Calculated properties

Compound  Symmetry  lab value  Theory  Remark  Result
tetragonal zirconium dioxide  -  volume = 11.13 Å³/atom (diffraction)  MS-B86bl  -  volume 11.6 Å³/atom
Cd3HgSeTe3  Amm2  -  LDA  -  volume 25.7 Å³/atom
lanthanum sulfide chloride  Pnma  LaSCl (Pbcm): volume = 28.01 Å³/atom (diffraction)  HSE06  -  volume 23.8 Å³/atom
Li2In  I4/mmm  -  HSE06  doubtful: it includes the strain energy of another functional's geometry  formation energy -0.31 eV/atom
V3Si5Ge  C2  -  r2SCAN+rVV10  doubtful: it includes the strain energy of another functional's geometry  energy of mixing from VGe2 and VSi2 in the P6222 structure 17.29 meV/atom
RbSnSb  P3m1  -  PET-OMAD-S (machine-learned potential)  -  shear modulus (Hill average) 11.61 GPa; Young's modulus (Hill average) 30.23 GPa; elastic constant C11 44.97 GPa; elastic constant C12 21.03 GPa; elastic constant C13 16.41 GPa; elastic constant C33 34.20 GPa
Al7P2As3Sb2  R3m  -  r²SCAN  -  formation energy -0.51 eV/atom
Pb2AlTaO6  Fm-3m  -  LDA  without LO-TO splitting  highest zone-center phonon 849 cm-1
SrSnBr6  Fm-3m  -  r²SCAN  without LO-TO splitting  highest zone-center phonon 201 cm-1
CaRuO4  I4_1/a  -  MS-PBEl  -  theoretical smallest direct gap 0.756 eV
Ti2InN  R-3m  -  PBEsol  -  density of states within about 0.2 eV of the Fermi level 0.686 states/eV per atom; mean Fermi velocity 2.446 10⁵ m/s; Drude plasma energy (mean over directions) 3.345 eV; Drude plasma energy (in the basal plane) 3.277 eV; Drude plasma energy (along c) 3.479 eV; resistivity times mean free path, ρλ (along c) 15.03 10⁻¹⁶ Ω m²
Nb3Ta2Mo  Amm2  -  r²SCAN  -  electron-phonon coupling constant λ 0.936; electrons' mean free path at 300 K 3.405 nm